First-principles data

compound & space group & system & functional & remark & result & observed \\
\hline
Ta3InC & Pm-3m & - & DFT-LDA & - & bulk modulus 224 GPa & - \\
infinite-layer CaCuO$_2$ & - & pressure: 5 GPa & PET-OMAD-S (machine-learned potential) & without LO-TO splitting & highest Γ-point phonon frequency 622 cm-1 & CaCuO2 (infinite-layer, P4/mmm): highest zone-centre phonon = 573 cm⁻¹ (film, 300 K, infrared reflectivity) \\
NaLi3Cl4 & Pm-3m & - & PBE0@PBE & - & calculated band gap 8.0 eV & - \\
HfRu & Pm-3m & on the lattice of TiRu & r²SCAN & - & D(E) averaged from about 0.2 eV below to about 0.2 eV above E$_F$ 0.201 states/eV per atom; avg. Fermi velocity v$_F$ 8.988 10⁵ m/s; direction-averaged Drude plasma frequency 5.801 eV; ρ$_{0λ}$ averaged over transport directions 14.24 10⁻¹⁶ Ω m² & - \\
K$_2$HBr & P4/mmm & - & GGA-PBE & - & mean atomic volume 33 Å3/atom & - \\
zinc-blende ZnSe & - & uniaxially strained by +2% along [111] & Stillinger-Weber (force field) & - & mean atomic volume 23 Å3/atom & unstrained ZnSe (F-43m): volume = 22.55 Å³/atom (diffraction) \\
K$_2$AgBiCl$_6$ & Fm$\bar{3}$m & - & r²SCAN & - & mean atomic volume 31 Å3/atom & - \\
Al & I4$_1$/amd & - & GGA-PBEsol & - & D(E) averaged from about 0.2 eV below to about 0.2 eV above E$_F$ 0.494 states/eV per atom; avg. Fermi velocity v$_F$ 13.80 10⁵ m/s; direction-averaged Drude plasma frequency 12.51 eV; in-plane Drude plasma frequency 12.13 eV; bare c-axis plasma frequency ω$_p$,c 13.23 eV; ρ$_{0λ}$ averaged over transport directions 4.789 10⁻¹⁶ Ω m² & Al (Fm-3m): plasma energy = 15.3 eV (Drude fit to optical data), plasma energy = 12.3 eV (Drude fit to optical data), plasma energy = 14.9 eV, product of resistivity and mean free path = 7.6 10⁻¹⁶ Ω m² (single crystal, by Fuchs' model, residual resistivity against thickness) \\